{"compound": "H2As2ZrO6", "space_group": "#164", "method": "r2SCAN meta-GGA", "calculated band gap Eg [eV]": 4.83}
{"compound": "AgGaSe2O8", "space_group": "#12", "system": "on the lattice of AgAlSe2O8", "method": "r2SCAN meta-GGA", "calculated band gap Eg [eV]": 1.66}
{"compound": "nickel disulfide (NiS2)", "space_group": "#58", "system": "on the lattice of NiSe2", "experiment": "unstrained NiS2 (cubic pyrite, Pa-3): band gap = 0.3 eV (300 K, optical studies)", "method": "WC", "calculated band gap Eg [eV]": 0.00}
{"compound": "Ba2SrCaO8", "space_group": "Immm", "method": "HSE06 hybrid DFT", "calculated band gap Eg [eV]": 4.34}
{"compound": "Ca3Al2As4", "space_group": "#15", "system": "-2.4% biaxial strain in the (010) plane", "method": "DSH", "calculated band gap Eg [eV]": 1.76}
{"compound": "ordered Pd5Mg0.5Zn0.5", "space_group": "#12", "method": "HSE06 hybrid DFT", "calculated band gap Eg [eV]": 0.00}
{"compound": "AlSiTe3", "space_group": "#12", "method": "DSH", "calculated band gap Eg [eV]": 1.81}
{"compound": "ordered CrS1.5Se0.5", "space_group": "#156", "method": "r2SCAN meta-GGA", "calculated band gap Eg [eV]": 0.25}
{"compound": "GeSi6C", "space_group": "#156", "method": "HSE06 hybrid DFT", "calculated band gap Eg [eV]": 0.00}
{"compound": "ZnSnBr6", "space_group": "R-3", "method": "DSH", "calculated band gap Eg [eV]": 2.43}
{"compound": "Sc3In2GaN6", "space_group": "#164", "method": "DFT-LDA", "calculated band gap Eg [eV]": 1.65}
{"compound": "CaGa2O4", "space_group": "Cmcm", "system": "on the lattice of CaIn2O4", "method": "HSE06 hybrid DFT", "calculated band gap Eg [eV]": 2.78}
{"compound": "ordered Cs0.25Rb0.75PbBr3", "space_group": "#6", "method": "DFT (PBEsol)", "calculated band gap Eg [eV]": 2.70}
{"compound": "strontium hafnate (SrHfO3)", "space_group": "#148", "experiment": "SrHfO3 (cubic perovskite, Pm-3m): band gap = 6.1 eV", "method": "r2SCAN+D3(BJ)", "calculated band gap Eg [eV]": 5.21}
{"compound": "zinc-blende cadmium selenide", "system": "+2% uniaxial strain along [110], other dimensions held", "experiment": "unstrained CdSe (zincblende, F-43m): band gap = 1.7 eV (300 K)", "method": "HSE06 hybrid DFT", "calculated band gap Eg [eV]": 1.42}
{"compound": "delta-GaSe", "space_group": "P63mc", "system": "+2% uniaxial strain along [11-20]", "experiment": "GaSe (P63mc): band gap = 3.5 eV (film, 1 layer, 77 K, scanning tunnelling spectroscopy)", "method": "RS-DDH", "calculated band gap Eg [eV]": 1.69}